Simulation summary

With MACE-MPA-0 (machine-learned potential), we obtain for PdPt3Ge2Si2 (space group Pm) a cell volume per atom of 15.9 Å^3/atom.
Calculations on orthorhombic NaOH (+1.8% shear strain between [100] and [010]) with PBE yield an average nearest-neighbor distance ⟨d_NN⟩ of 1.426 Å, a shortest O–neighbor distance in the first coordination shell of 0.973 Å and a d_max from O to its first coordination shell of 0.973 Å.
With PBEsol, we obtain for CsAgO (space group I4/mmm) (started as I4/m) a formation enthalpy of -0.82 eV per atom.
Calculations on Mg2AsI (space group R3m) with PBEsol yield a compression modulus of 24 GPa.
With PW91, we obtain for LaMn2Li3 (space group P6/mmm) a density of states N(E) averaged over approximately E_F ± 0.4 eV of 0.751 states/eV per atom and a maximum atom-resolved spin moment of 3.530 Bohr magnetons.
Calculations on Sc4AlN5 (space group R-3m) with PBE yield a computed bandgap energy of 0.17 eV.
With PBEsol, we obtain for Al4SbPAs2 (space group Pm) (-1% biaxial strain in the (001) plane) a strain energy E_s of 2.313 meV atom⁻¹ and an avg. in-plane stress (+ = tension) of -1.537 GPa.
With PBE, we obtain for CaPdF6 (space group R-3) (remark: doubtful) a cell volume per atom of 15.8 Å^3/atom. Experiment gives it a volume of 14.18 Å³/atom (diffraction).
With PBEsol, we obtain for In2GaAsSb2 (space group Imm2) (+1.2% biaxial strain in the (010) plane) a cell volume per atom of 30.8 Å^3/atom.
With LDA, we obtain for Zn4CuGaO6 (space group P2/m) a formation enthalpy of -1.59 eV per atom.
With r2SCAN, we obtain for a 2D slab of FeCoTe2 (+1.5% biaxial strain in its plane) (remark: doubtful) a vacuum work function of 4.07 eV.
With r2SCAN, we obtain for Na2Zn2O3 (space group P21/c) (-3.6% biaxial strain in the (100) plane) a d_max from Zn to its first coordination shell of 2.006 Å.
Calculations on Mo2P3F3 (space group Cmmm) with LDA yield a density of states N(E) averaged over approximately E_F ± 0.2 eV of 0.388 states/eV per atom.
Calculations on BiSbS3 (space group R3m) with LDA (remark: doubtful: the gap is so narrow that the bands may be crossed or inverted) yield a computed smallest direct gap of 0.066 eV.
Calculations on ScCo4Al8 (space group I4/mmm) with PET-OMat-S (machine-learned potential) (remark: without LO-TO splitting) yield a highest Γ-point phonon frequency of 416 cm^-1.
With PBE, we obtain for HfZrSi4 (space group F222) a cell volume per atom of 16.5 Å^3/atom.
With optB88-vdW, we obtain for Ta3W3N4 (space group P4mm) (+0.75% uniaxial strain along [001]) a cell volume per atom of 11.9 Å^3/atom.
With PBE, we obtain for MgCdTe2 (space group P3m1) a mass per unit volume of 4.631 g/cc, an average nearest-neighbor distance ⟨d_NN⟩ of 2.829 Å, a lattice parameter a of 4.633 Å, a lattice parameter c of 7.561 Å and an average distance from the Te site to its 4 nearest neighbors of 2.837 Å.
With PBE, we obtain for LiSn2C4 (space group Amm2) a density of states N(E) averaged over approximately E_F ± 0.2 eV of 0.274 states/eV per atom.
With PBE, we obtain for ScGaN2 (space group P3m1) (+3.6% shear strain between [11-20] and [0001]) a harmonic mean of the directional hole effective masses of 0.962 mₑ.
Calculations on hcp Fe (space group P63/mmc) (+0.5% biaxial strain in the (0001) plane) with PBEsol yield a lattice parameter a of 2.439 Å, a lattice parameter c of 3.830 Å, a mass per unit volume of 9.399 g/cc, an average nearest-neighbor distance ⟨d_NN⟩ of 2.377 Å, a shortest Fe–neighbor distance in the first coordination shell of 2.377 Å and a d_max from Fe to its first coordination shell of 2.439 Å. When unstrained Fe (alpha, Im-3m) is measured, the density is 7.874 g/cm³.
With PBEsol, we obtain for Sr2SnS4 (space group Ama2) a m_e* of 0.41 mₑ.
Calculations on GaPO4 (space group I-4) with r2SCAN (remark: doubtful) yield a harmonic mean of the directional hole effective masses of 4.591 mₑ.
With LDA, we obtain for nickeline (NiAs) (on the lattice of MnAs) a density of states N(E) averaged over approximately E_F ± 0.2 eV of 0.524 states/eV per atom, an avg. Fermi velocity v_F of 5.954 10⁵ m/s and a maximum atom-resolved spin moment of 0.000 Bohr magnetons.
With r2SCAN, we obtain for a 2D slab of Sb2Se2Te (+2.25% uniaxial strain in its plane, at right angles to a shortest lattice vector, other dimensions held) a harmonic mean of the directional hole effective masses of 0.695 mₑ, a strain energy E_s of 3.047 meV atom⁻¹ and a uniaxial membrane stress (negative in compression) of 1.480 N/m.
With PBEsol, we obtain for MnS2 (space group Pnnm) a cell volume per atom of 13.5 Å^3/atom. As measured, MnS2 (Pa-3) has a volume of 18.76 Å³/atom (diffraction).
With PBE, we obtain for Ga5AlP4As2 (space group P3m1) (+0.8% uniaxial strain along [11-20]) a cell volume per atom of 22.2 Å^3/atom.
With HSE06, we obtain for antifluorite Li2Se a computed smallest direct gap of 4.311 eV.
Calculations on BAlAsSb (space group P3m1) with HSEsol yield a computed bandgap energy of 0.00 eV.
Calculations on HfZrO4 (space group P-4m2) with PBE yield a formation enthalpy of -3.44 eV per atom.
Calculations on HfTi2Ta2N5 (space group R3m) with MACE-MPA-0 (machine-learned potential) yield a formation enthalpy of -1.46 eV per atom.
Calculations on Fe3Co10Pt (space group P3m1) (+2% biaxial strain in the (0001) plane) with PBEsol yield a lattice parameter a of 2.559 Å, a lattice parameter c of 27.96 Å, a mass per unit volume of 9.971 g/cc, an average nearest-neighbor distance ⟨d_NN⟩ of 2.448 Å, a shortest Co–neighbor distance in the first coordination shell of 2.409 Å and a d_max from Co to its first coordination shell of 2.655 Å.